Rh2O3(II)-type Ga2O3, (100) face, 7.4 Å thick film; GW (G₀W₀@r2SCAN); calculated band-gap energy 5.10 eV; vs experiment: bulk Ga2O3 (β, C2/m): optical gap = 4.7 eV (single crystal, (100) face, UV transmission)
MnAt2 (space group C2/m), neutral Mn_{At}, 36 atoms per supercell; HSE06 hybrid DFT; calculated occupied-unoccupied gap 0.299 eV; total magnetic moment per cell 4 μB; highest spin magnetic moment among all atomic sites 4.710 μB
Pt2IrS6 (space group C2/m), two-dimensional structure, 1 layer thick; r2SCAN+D3(BJ); calculated band-gap energy 0.00 eV
NbCs2Cl4Br2 (space group I4/mmm); PBEsol+DMFT; calculated band-gap energy 0.00 eV
La8As3P3N (space group R-3m), S_{P}, on 1 of 6 sublattice sites; DFT (PBEsol); electronic density of states near the Fermi level (within about 0.4 eV) 0.589 states/eV per atom
orthorhombic PdS2; rev-vdW-DF2; average volume per atom 18.9 Å3/atom; vs experiment: volume = 18.99 Å³/atom (diffraction)
Pt3Ti2Se10 (space group C2/m); rVV10; electronic density of states near the Fermi level (within about 0.4 eV) 0.371 states/eV per atom
chalcopyrite ZnSiAs2; RS-DDH; calculated largest energy gap near the Fermi level 1.662 eV; calculated occupied-unoccupied gap 1.662 eV; vs experiment: band gap = 1.74 eV
Sr2CoWO6 (space group I4/m), (100) surface, 5.5 Å film; r2SCAN meta-GGA (remark: not the ground state); net magnetic moment μ 0.30 μ_B/atom
InBa2O3Cl (space group P4/nmm), (100) face, 6.3 Å thick film; HSE06 hybrid DFT; conduction band minimum below the vacuum level 2.43 eV
TaSn3SSe7 (space group Pm), neutral Se vacancy (site 3 of 7), 24-atom cell, from the pure elements; r2SCAN+D3(BJ)-ATM; formation enthalpy 1.80 eV
Cr2La2C3 (space group C2/m), Mo_{Cr}, on 1 of 8 sublattice sites; mBEEF; electronic density of states near the Fermi level (within about 0.4 eV) 0.635 states/eV per atom
CaAlAsO (space group P63mc); HSE06 hybrid DFT; average volume per atom 18.6 Å3/atom
SnInNi6Sc8 (space group P2/m); HSEsol+SOC; electronic density of states near the Fermi level (within about 0.4 eV) 0.467 states/eV per atom
SrPtGa (space group P-6m2), (11-20) surface, 4.3 Å film; HSE06 hybrid DFT (remark: doubtful: it includes the strain energy of another functional's geometry); E_surf 0.74 J m-2
Sc7Cl12 (space group R-3), In substituting for Sc (6-fold site), 1 in 14; DFT (PBEsol); substitution energy 2.40 eV
NbAu4Ag (space group P4/mmm), (110) surface, 4.1 Å film; MACE-MPA-0 (machine-learned potential); E_surf 1.11 J m-2
ordered PtSe1.6Te0.4 (space group P-3m1); rVV10; electronic density of states near the Fermi level (within about 0.4 eV) 0.342 states/eV per atom
SrRb2Se2O8 (space group R-3m); HSE06 hybrid DFT; average volume per atom 16.6 Å3/atom
PdNi4Cu4 (space group I4/mmm), (100) surface, 7.6 Å film; HISS (remark: doubtful: it includes the strain energy of another functional's geometry); E_surf 1.15 J m-2
CdNa2SiSe2S2 (space group C2); HSE06+BSE; n at 589 nm including e–h interaction 2.593
IrNb (space group P4/mmm), vanadium substituting for Nb, on 1 of 16 sublattice sites; DFT (PBEsol); substitution energy 0.13 eV
GaAuCr4C2 (space group P-6m2); DFT (PBEsol); cell length a 2.845 Å; unit-cell edge length c 12.71 Å; mass density 9.293 g/cm^3; nearest-neighbor distance averaged over all atoms 2.127 Å; minimum atomic pair distance r_min 1.927 Å
GeAs2, neutral V_{As} (site 4 of 4) in a sheet, 48 atoms per supercell; HSE06 hybrid DFT; calculated largest energy gap near the Fermi level 0.812 eV; calculated occupied-unoccupied gap 0.812 eV; total magnetic moment per cell 1 μB; highest spin magnetic moment among all atomic sites 0.226 μB
MoTiC (space group R3m), (11-20) face, 9.1 Å thick film; r2SCAN+SOC (remark: doubtful: the cells may differ in a second way, such as a distortion that only some of them made, so their differences needn't come from the stated change); electronic density of states near the Fermi level (within about 0.2 eV) 0.703 states/eV per atom
Ca2PtGe3 (space group P6/mmm), La substituting for Ca (next to 8 Ge and 4 Pt), 1 in 8; DFT (PBEsol); substitution energy -0.56 eV
CuTaGe2 (space group P4/nmm), neutral V_{Ge} (next to 4 Cu and 4 Ta), 32-atom cell, μi = μi(pure element); HSE06 hybrid DFT (remark: doubtful: it includes the strain energy of another functional's geometry); formation enthalpy 1.82 eV
InLiK2As2 (space group Cmce), (110) face, 9.9 Å thick film; HSEsol; calculated smallest valence-to-conduction band gap at the same k-point 1.371 eV
ordered PbSe0.5Te0.5 (space group I41/amd), (100) face, 6.3 Å thick film; HISS+SOC; ionization potential (IP) 4.88 eV
zinc-blende BP, Bi_{P}, on 1 of 27 sublattice sites; SevenNet-l3i5 (machine-learned potential); substitution energy 3.26 eV
SnSc3O (space group P4/mbm), (100) face, 9.2 Å thick film; DFT (PBEsol); work function Φ 2.76 eV
InPd2 (space group Pnma), (010) face, 8.4 Å thick film; HSE06 hybrid DFT (remark: doubtful: it includes the strain energy of another functional's geometry); E_surf 1.27 J m-2